DFT results

According to DFT (r2SCAN), Cu4TiSe4 (P-43m, cubic) has a volume of 19.7 Å³/atom.
At the r2SCAN, of the electrons alone, at long wavelengths level, YBi2O4Cl (P4/mmm, tetragonal) shows a refractive index of 2.253 and a birefringence of 0.150.
According to DFT (r2SCAN), Ca2InGe2 (P4/mbm, tetragonal) has a volume of 24.0 Å³/atom.
At the DFT (r2SCAN) level, CH2 (Pnma, orthorhombic) shows a reflectance at 58.4 nm by TDDFT of 9.2 %, a reflectance at 30.4 nm by TDDFT of 0.49 %, a depth of absorption at 58.4 nm by TDDFT of 11.0 nm and a depth of absorption at 30.4 nm by TDDFT of 48.5 nm.
According to DFT (r2SCAN), TiPdGe (Pnma, orthorhombic) has a volume of 15.5 Å³/atom. Experimentally, TiPdGe (P-62m) has a volume of 15.52 Å³/atom (293 K, diffraction).
According to hybrid DFT (HSE06), Ba2PbTeO6 (C2/m, monoclinic) has a volume of 16.2 Å³/atom.
At the r2SCAN+rVV10 with independent particles and HSE06's gap, at long wavelengths level, LiSbO2 (C2/c) shows a long-wave birefringence by independent particles of 0.143 and a long-wave refractive index by independent particles of 2.02.
According to r2SCAN+rVV10, LuScAs2 (R-3m, rhombohedral) has a net moment of 0.00 μB/atom.
According to r2SCAN+rVV10, averaged at 300 K, LaHgI3Br2 (Pm) has a mean hole mass of 1.64 mₑ.
According to a learned potential, at 300 K with vibrations, on a structure that the potential relaxed and DFT didn't, Dy3Rh2PdBi3 (P-62m, hexagonal) has a volume at 300 K with vibrations by a learned potential of 22.44 Å³ per atom.
According to r2SCAN+D3, NH4BeF3 (P21/c, monoclinic) has a volume of 8.1 Å³/atom. In the lab, NH4BeF3 (Pc) shows a volume of 9.49 Å³/atom (diffraction).
According to r2SCAN+rVV10, averaged at 300 K, příbramite (CuSbSe2) has a mean hole mass of 1.67 mₑ.
At the DFT (r2SCAN) level, Na4Ti4SnO12 (P3, trigonal) shows a highest vibration at Γ, without the longitudinal shift of 881 cm⁻¹, a strongest Raman line between 120 and 400 cm⁻¹ of 287 cm⁻¹, a scattering efficiency of the strongest Raman line between 120 and 400 cm⁻¹ of 224.0 10⁻⁹ per cm and steradian, a scattering efficiency of all the Raman lines between 120 and 400 cm⁻¹, longitudinal ones aside of 1176.4 10⁻⁹ per cm and steradian and a share of the strongest Raman line between 120 and 400 cm⁻¹ in the spectrum's area of 11 %.
According to r2SCAN with independent particles and HSE06's gap, KN3 (C2/m) (gap: HSE06, wavelength: 589, thickness: 500) has an electronic permittivity by independent particles of 2.97. In experiments on KN3 (I4/mcm), the electronic permittivity is 2.3.
According to DFT (r2SCAN), MgBeC (P4/nmm, tetragonal) (remark: without LO-TO splitting) has a top optical phonon of 782 cm-1.
According to a calculation of effective masses (r2SCAN on HSE06's structure, without spin-orbit coupling), Föppl-structure Li2O2 has a hole mass in the lightest direction of 3.19 mₑ, a hole mass in the heaviest direction of 4.35 mₑ, a holes' distance to the next band at their edge of 0.16 eV, an electrons' least distance to the next band, among the states near their edge of 2.34 eV and a holes' least distance to the next band, among the states near their edge of 0.00 eV.
According to DFT (r2SCAN), BaIrSb (P213, cubic) has a density of 8.52 g/cm³, an energy above competing phases of 55 meV/atom, a cohesive energy of 4.68 eV/atom and a states at Fermi level of 0.23 per eV per atom.
According to DFT (r2SCAN), Na2Zn(N3)4 (I-42m, tetragonal) has a calculated least direct gap of 4.33 eV.
According to DFT (r2SCAN), Ba3YbB8S16 (P422) (temperature: 300) has a lattice thermal conductivity in its best direction at 300 K by the Boltzmann equation in r2SCAN of 15.03 W/(m K), a mean lattice thermal conductivity with one isotope of each element at 300 K by the Boltzmann equation in r2SCAN of 6.42 W/(m K), a share of the heat-carrying phonons' scattering that is by four-phonon collisions at 300 K by the Boltzmann equation in r2SCAN of 5 % and a free path beyond which half of the heat is carried at 300 K by the Boltzmann equation in r2SCAN of 13.5 nm.
At the PBEsol with the coupling to phonons level, SrIn2Ga2 (I4/mmm, tetragonal) shows a Sommerfeld coefficient γ of 3.75 mJ/(mol K²).
According to r2SCAN, of the electrons alone, at long wavelengths, Nd2Ti2O5Se2 (I4/mmm, tetragonal) has a refractive index of 2.623 and a birefringence of 0.048.
At the r2SCAN+rVV10 level, ZnSe8 (C2) shows a density of 5.34 g/cm³ and a cohesive energy of 2.66 eV/atom.
According to r2SCAN+rVV10, for the best-conducting or the mean polarisation, NaTh2S6 (Pmm2, orthorhombic) has a photon energy at which transitions between bands give an ε2 of 1 for the best-conducting or the mean polarisation of 1.41 eV and an energy of the lowest plasmon for the best-conducting or the mean polarisation of 1.83 eV.
At the r2SCAN+rVV10 level, tetragonal BaNi2P4 shows a spin polarisation of the current, negative for the minority spin of 0.0 %, a root-mean-square Fermi velocity of 4.97 10⁵ m/s, a lowest plasma frequency of any direction of 3.48 eV, a resistivity times mean free path of 19.4 10⁻¹⁶ Ω m², a resistivity times mean free path, along the best axis of 18.9 10⁻¹⁶ Ω m² and a resistivity times mean free path, along the worst axis of 20.4 10⁻¹⁶ Ω m².
At the DFT (r2SCAN) level, AuCu3-type ScGa3 shows a phonon-limited resistivity at 300 K of 12.6 μΩ cm.
According to a learned potential, quasi-harmonic to first order, on a structure that the potential relaxed and DFT didn't, GdMo2Al4 (I4/mmm) has a thermal expansion along c at 300 K by a learned potential of 8.3 10⁻⁶/K.
At the DFT (r2SCAN) level, LuNiOsH6 (R3m, rhombohedral) shows a lowest optical vibration of 111 cm⁻¹, a highest vibration at Γ, without the longitudinal shift of 2035 cm⁻¹ and a frequency of H in step with its own copies of 1234 cm⁻¹.
At the PET-MAD scaled to r2SCAN, in a cluster expansion on structures that the potential relaxed and DFT didn't level, BeB2C2 (Pmmn) (pair: B C) (remark: or higher) shows a disordering temperature by a learned potential's cluster expansion, scaled to DFT of 4000 K and a temperature of full disorder by a learned potential's cluster expansion, scaled to DFT of 4000 K.
According to DFT (r2SCAN), SrAcAlO4 (I4mm, tetragonal) has a hydrostatic piezoelectric coefficient of 6.1 pC/N, a least principal strain coefficient in a field along the polar axis of -9.3 pC/N, a largest piezoelectric shear coefficient of 26.2 pC/N and a largest coupling of a shear thickness vibration of 14.5 %.
At the DFT (r2SCAN) level, K3VO4 (I-42m, tetragonal) shows a largest coupling of a longitudinal thickness vibration of 8.3 %, a largest longitudinal piezoelectric strain coefficient of 25.5 pC/N, a largest longitudinal piezoelectric stress coefficient of 0.50 C/m², a largest transverse coefficient e31,f of a clamped film of 0.61 C/m², a largest longitudinal piezoelectric voltage coefficient of 356.5 mV m/N and a largest harvesting figure e31,f²/ε of 6.3 GPa.
According to r2SCAN+rVV10, LaNiSnH2 (P63/mmc, hexagonal) has a volume of 14.6 Å³/atom.
At the PBE, for the best-conducting or the mean polarisation level, Y2MgGe2 (P4/mbm, tetragonal) (wavelength: 633, thickness: 10) shows an energy of the lowest plasmon for the best-conducting or the mean polarisation of 14.02 eV.